r2SCAN+D3(BJ)-ATM+SOC predicts that the (101) surface of PdAuAl4 [P4/mmm] (6.9 Å film) (remark: doubtful: it includes the strain energy of another functional's geometry) has an E$_{surf}$ of 1.41 J/m^2. r2SCAN+SOC predicts that rhombohedral intermetallic Ag$_6$InAl [No. 148] has a formation energy from the elements of 0.01 eV atom⁻¹. r2SCAN gives a hexagonal intermetallic Y$_3$Pd$_2$Sn$_3$(10-10) slab [No. 189] (d$_{slab}$ = 6.5 Å) (remark: doubtful) a DOS within ~0.2 eV of E$_F$ of 0.714 states/eV per atom. When HCrO2 (phase not stated) is measured, the optical gap is 3.0 eV (n-type inner layer of passive film on Cr, pH 8.5 buffer, photocurrent spectroscopy). GW (G0W0@r2SCAN) predicts that HCrO2 [Cc] has a calculated largest eigenvalue gap in the neighborhood of the Fermi level of 4.104 eV and a calculated energy gap between occupied and unoccupied states of 4.104 eV. rev-vdW-DF2 gives monoclinic Ti$_2$NbC (titanium niobium carbide) [No. 12] a DOS within ~0.2 eV of E$_F$ of 0.884 states/eV per atom and a Fermi-surface average of v$_F$ of 2.973 10⁵ m/s. r2SCAN predicts that orthorhombic intermetallic Nb$_2$Pd [No. 69] has an average volume per atom of 16.8 Å3/atom. Experimentally, Zr2N2S (P63/mmc) has an optical gap of 2.9 eV (film, nanostructure, 99 nm, ellipsometry). DSH gives P$_\text{N}$ in α-Zr$_2$N$_2$S (1 of 12 replaced) a calculated largest eigenvalue gap in the neighborhood of the Fermi level of 0.940 eV and a calculated energy gap between occupied and unoccupied states of 0.940 eV. PBEsol predicts that a tetragonal intermetallic Mn$_2$NiAl$_3$(101) slab [No. 123] (d$_{slab}$ = 8.0 Å) has a magnetic moment per atom of 0.83 μB per atom. PBEsol predicts that Ce4Fe3B6 [R-3m] has a DOS within ~0.4 eV of E$_F$ of 1.195 states/eV per atom, a spin polarization ratio near the Fermi energy of -1.76 % and a largest local magnetic moment (spin contribution) of 2.466 Bohr magnetons. PBEsol predicts that Zr substituting for Ti in Ti2CrPt2CuAl2 [P-4m2] (1 in 8) has a DOS within ~0.4 eV of E$_F$ of 0.532 states/eV per atom. PBEsol gives tetragonal intermetallic YHfIr$_2$ [No. 123] an elastic-constant Debye temperature T$_D$ of 249.8 K. PBEsol gives cubic Ca$_{12}$Sn$_3$SiO$_4$ [No. 229] a reflectance R at λ = 589 nm of 41.92 %, a refractive index n (λ = 589 nm) of 3.788, an extinction coefficient k at 589 nm of 1.779, a refractive index n (λ = 193 nm) of 1.252 and an extinction coefficient k at 193 nm of 1.574. GAM predicts that the (001) surface of FePd5Cu6 [Immm] (5.7 Å film) (remark: doubtful: it includes the strain energy of another functional's geometry) has an E$_{surf}$ of 1.21 J/m^2. HSE06 gives neutral V$_\text{Sb}$ in tetragonal La$_2$YSb$_2$ (lanthanum yttrium antimonide) [No. 127] (30-atom cell, chemical potentials of the pure elements) (remark: doubtful: it includes the strain energy of another functional's geometry) a ΔE$_f$ of 3.99 eV. HISS gives the (100) surface of NbCuAl [I4mm] (4.3 Å film) a WF of 3.96 eV. HSE06 gives Zr$_\text{Lu}$ (site 2 of 3) in rhombohedral lutetium sesquitelluride (Lu$_2$Te$_3$) [No. 148] (1 of 12 replaced) (remark: doubtful: it includes the strain energy of another functional's geometry) a ΔE$_{sub}$ of 1.82 eV. PET-OMat-S (machine-learned potential) gives orthorhombic intermetallic Fe$_6$CoPd$_5$ [No. 71] a Hill shear modulus of 68.96 GPa, a Young's modulus E in the Hill approximation of 178.6 GPa, a ν$_{VRH}$ of 0.295, a v$_L$ (polycrystal) of 4.980 km s⁻¹, a polycrystalline transverse sound velocity of 2.686 km s⁻¹ and an elastic-constant Debye temperature T$_D$ of 375.7 K. OFR2 predicts that CaZr4Zn5 [P4/mmm] has a DOS within ~0.2 eV of E$_F$ of 0.408 states/eV per atom. PET-OMat-S (machine-learned potential) gives the (100) surface plane of tetragonal YScTe (yttrium scandium telluride) [No. 129] (d$_{slab}$ = 6.3 Å) an E$_{surf}$ of 0.81 J/m^2. HISS predicts that a tetragonal intermetallic Ta$_5$Pd(110) slab [No. 123] (d$_{slab}$ = 4.6 Å) has a DOS within ~0.2 eV of E$_F$ of 0.753 states/eV per atom. LDA gives the (100) surface plane of orthorhombic Cr$_2$CoC (chromium cobalt carbide) [No. 62] (d$_{slab}$ = 7.7 Å) a magnetic moment per atom of 0.11 μB per atom. PET-OMAD-S (machine-learned potential) predicts that a neutral Sr vacancy in SrPd2S4 [P21/m] (28-atom cell, from the pure elements) has a ΔE$_f$ of 5.20 eV. r2SCAN+SOC gives Cu5Si2S7 [P1] a DOS within ~0.4 eV of E$_F$ of 0.432 states/eV per atom. PBEsol predicts that monoclinic BaSr$_3$SnS$_5$ (barium strontium tin sulfide) [No. 8] (remark: doubtful: the cell and its end members may not have kept one structure) has a ΔH$_{mix}$ relative to Sr$_4$SnS$_5$ (I4/m) and Ba$_4$SnS$_5$ (I4/m) of 10.45 meV per atom.